Al4As2PSb [#6], +0.75% uniaxial strain along [001] by GFN1-xTB (tight binding) -> volume 22.4 Å³/atom
CoNiAl [Cm], -1% biaxial strain in the (001) plane by DFT-PBE -> longest distance from Co to its first shell of neighbours 3.115 Å, strain normal to the (001) plane 1.055 %
C2GeSi2 [#160], -0.8% biaxial strain in the (0001) plane by DFT-PBEsol -> density of states within about 0.2 eV of the Fermi level 0.134 states/eV per atom, energy relative to the unstrained cell 2.007 meV/atom, mean in-plane stress, positive in tension -3.222 GPa
Pt3SSe7Ti [#6], at 2 GPa by r²SCAN+D3(BJ) -> calculated band gap 0.00 eV
Hf3MoN6Ti2 [#12] by DFT (r2SCAN) -> density of states within about 0.4 eV of the Fermi level 0.407 states/eV per atom
YNi2B2C [I4/mmm] by AM05 -> formation energy -0.54 eV/atom
In3Ga4AlAs8 [Pm], +2% biaxial strain in the (001) plane by DFT (r2SCAN) -> volume 25.6 Å³/atom
CuNi [#221] by DFT-PBEsol -> volume 10.8 Å³/atom
AlGa3N3P [#156] by DFT-PBE -> density 4.751 g/cm³, mean distance to the nearest neighbour 2.019 Å, lattice constant a 3.343 Å, lattice constant c 11.16 Å, mean distance from the P site to its 4 nearest neighbours 2.275 Å
CaO3Sr2 [#164], -2.4% biaxial strain in the (0001) plane by SevenNet-0 (machine-learned potential) -> energy relative to the unstrained cell 10.63 meV/atom, mean in-plane stress, positive in tension -4.401 GPa
gallite (CuGaS2) by optB88-vdW -> volume 19.4 Å³/atom [experimental value: volume 18.72 Å³/atom (diffraction)]
NbP2Ta [#1] by hybrid DFT (HSE06) (remark: doubtful: it includes the strain energy of another functional's geometry) -> energy relative to the C2 order -0.061 meV/atom
Sc3In2N5 [I4/mmm], +0.5% biaxial strain in the (001) plane by PET-MAD-S 1.6 (machine-learned potential) -> lowest optical phonon at the zone centre (negative if imaginary) 113.7 cm⁻¹
PbSnSbBi [R3m], on the lattice of PbSnAsBi by AM05 -> density of states within about 0.2 eV of the Fermi level 0.269 states/eV per atom, mean Fermi velocity 6.356 10⁵ m/s
BiInNi2 [#71], on the lattice of Ni2InSb by DFT-PBEsol -> density of states within about 0.2 eV of the Fermi level 0.572 states/eV per atom, mean Fermi velocity 5.314 10⁵ m/s
As2Ba [#191], on the lattice of BaSi2 by DFT-PBE (remark: doubtful) -> mean Fermi velocity 6.829 10⁵ m/s
Hf3O8Zr [#121], +3% biaxial strain in the (100) plane, other dimensions held by DFT-PBE -> mean in-plane stress, positive in tension 8.659 GPa
Hf2ZrTaSi4 [Pmm2] by DFT-PBEsol -> formation energy -0.49 eV/atom
BaCaHfZrO6 [I-4], +1% biaxial strain in the (100) plane by DFT (r2SCAN) -> lattice constant c 8.428 Å, density 6.452 g/cm³, mean distance to the nearest neighbour 2.197 Å, shortest distance from Hf to its first shell of neighbours 2.078 Å, longest distance from Hf to its first shell of neighbours 2.095 Å, strain normal to the (100) plane -0.740 %
β-Ge3N4 by DFT-PBE -> volume 12.9 Å³/atom
InSe [#140] by PET-OMAD-S (machine-learned potential) -> volume 26.4 Å³/atom
Co5Ge6HfNi [#35], at 10 GPa by DFT-PBEsol -> volume 12.2 Å³/atom
rock-salt IK by DFT (r2SCAN) -> shear modulus (Hill average) 6.71 GPa, Young's modulus (Hill average) 17.13 GPa, elastic constant C11 31.48 GPa, elastic constant C12 3.42 GPa, elastic constant C44 3.89 GPa [experimental value: shear modulus 6.21 GPa, Young's modulus 14 GPa, C11 27.1 GPa (ultrasonic pulse technique), C12 4.3 GPa (rocksalt), C44 3.7 GPa (cubic, single crystal, 298 K)]
PbHgTe2 [R-3m], at 1 GPa by DFT (r2SCAN) -> volume 30.8 Å³/atom
orthorhombic GeS, +2% uniaxial strain along [001] by rev-vdW-DF2 -> longest distance from Ge to its first shell of neighbours 2.466 Å, mean transverse strain -0.501 %
Co3NiSi8 [#139], +1.5% biaxial strain in the (001) plane by SevenNet-l3i5 (machine-learned potential) -> energy relative to the unstrained cell 2.264 meV/atom, mean in-plane stress, positive in tension 1.931 GPa
CdHgS2 [#115] by DFT-PBEsol -> elastic constant C44 24.75 GPa, Poisson's ratio (Hill average) 0.376, longitudinal speed of sound in a polycrystal 3.646 km/s, transverse speed of sound in a polycrystal 1.627 km/s, elastic Debye temperature 186.6 K
Al4GaN5 [#160] by PET-OMat-S (machine-learned potential) -> elastic constant C44 104.2 GPa, Poisson's ratio (Hill average) 0.234, Vickers hardness (empirical estimate) 18.21 GPa, longitudinal speed of sound in a polycrystal 9.578 km/s, transverse speed of sound in a polycrystal 5.647 km/s, elastic Debye temperature 840.9 K
hcp Cu [#194] by BLYP -> volume 12.5 Å³/atom [experimental value: Cu (Fm-3m): volume 11.58 Å³/atom (diffraction)]
Mg3SbBi [P3m1] by DFT-PBEsol -> lattice constant a 4.603 Å, lattice constant c 7.259 Å, density 5.032 g/cm³, mean distance to the nearest neighbour 2.912 Å, shortest distance from Bi to its first shell of neighbours 2.885 Å, longest distance from Bi to its first shell of neighbours 3.119 Å
Al2EuSi2 [#164] by PET-OMat-S (machine-learned potential) -> volume 21.5 Å³/atom [experimental value: volume 21.98 Å³/atom (293 K, diffraction)]
HfSi8Ti7 [#6], -2.4% uniaxial strain along [100] by PET-MAD-S 1.6 (machine-learned potential) -> energy relative to the unstrained cell 7.580 meV/atom, uniaxial stress, positive in tension -6.746 GPa